Calculated properties

r2SCAN meta-GGA predicts that trigonal PrNdF6 in P321 has a volume of 13.0 Å³ per atom.
r2SCAN meta-GGA predicts that orthorhombic Be13C5N2 in Pnma has a volume of 6.8 Å³ per atom.
r2SCAN meta-GGA gives cubic Pd6In2BH in Fm-3m a volume of 13.9 Å³ per atom.
HSE06+D3 predicts that Ga3W2S7 in P-6 has a volume of 19.6 Å³ per atom.
r2SCAN meta-GGA gives orthorhombic Li13Zn11N12 in Pmm2 a volume of 9.5 Å³ per atom.
r2SCAN meta-GGA gives Ir3CuBe4 in Im-3m a volume of 10.6 Å³ per atom.
r2SCAN meta-GGA predicts that TaNi2Os in P4/mmm has a volume of 13.1 Å³ per atom.
r2SCAN meta-GGA predicts that monoclinic Ag2Hg2InV3O12 in Cc has a volume of 13.9 Å³ per atom.
GGA-PBEsol gives tetragonal Fe3Co3B2Sb in P42/mcm a volume of 11.1 Å³ per atom.
r²SCAN+rVV10 gives tetragonal BeGa2Se4 in I-4 a volume of 22.1 Å³ per atom.
HSEsol gives BPH in Cm a volume of 11.1 Å³ per atom.
r2SCAN meta-GGA predicts that rhombohedral Zr3TlB5 in R-3m has a volume of 12.6 Å³ per atom.
r2SCAN meta-GGA gives monoclinic Rb2KHgInTeS3 in P21/c a volume of 33.0 Å³ per atom.
r²SCAN+rVV10 gives cubic Pt9Ge2As6 in Fm-3m a volume of 19.5 Å³ per atom.
r²SCAN+rVV10 gives CsSbSe3 in Immm a volume of 35.0 Å³ per atom.
r2SCAN meta-GGA predicts that Li4Mg4Ge3Se12 in Pc has a volume of 24.9 Å³ per atom.
r²SCAN+U predicts that orthorhombic BeNiAl3BO8 in Pmc21 has a volume of 8.3 Å³ per atom.
r²SCAN+rVV10 predicts that Ca2MgCo2Si2 in I4/mmm has a volume of 18.9 Å³ per atom.
r2SCAN meta-GGA gives monoclinic Zr3O5Cl2 in C2/m a volume of 15.0 Å³ per atom.
r2SCAN meta-GGA gives BaZrP2 in R-3m a volume of 25.0 Å³ per atom.
HSE06 hybrid DFT predicts that trigonal Mg2Pt2Sc2O9 in P-3c1 has a volume of 11.0 Å³ per atom.
As measured, AlAs (F-43m) has a volume of 22.67 Å³/atom (diffraction). r²SCAN+rVV10 predicts that hexagonal AlAs in P63mc has a volume of 22.7 Å³ per atom.
r2SCAN meta-GGA predicts that SrAl4SnO2(BO3)4 in P-1 has a volume of 12.3 Å³ per atom.
Experiment gives CrSi (P213) a volume of 12.33 Å³/atom (diffraction). r2SCAN meta-GGA predicts that tetragonal CrSi in P4/nmm has a volume of 11.6 Å³ per atom.